Calculations on Ba3Gd2P4S16 [Pbcn] with RPBE yield a heat of formation of -1.14 eV atom⁻¹.
Calculations on geversite (platinum diantimonide) with SCAN yield a heat of formation of -0.62 eV atom⁻¹. When PtSb2 (Pa-3) is measured, the formation enthalpy is -159.6 kJ/mol (powder, high-temperature direct synthesis calorimetry).
With r2SCAN+D3, we obtain for Zr2Co [I4/mcm] an atomic volume of 18.3 Å³ per atom. In experiments on Zr2Co (I4/mcm), the volume is 18.62 Å³/atom (diffraction).
With r2SCAN-L, we obtain for Ba3ThSe7 [Imm2] a heat of formation of -1.85 eV atom⁻¹.